Simulation summary

## hexagonal Ta2NbN3 in P-62m, +2% uniaxial strain along [0001]
GGA-PBEsol results
V/N: 11 A^3/atom

## fluorite-type PtSn2
GGA-PBE results
V/N: 23 A^3/atom
experiment: volume 22.19 Å³/atom (diffraction)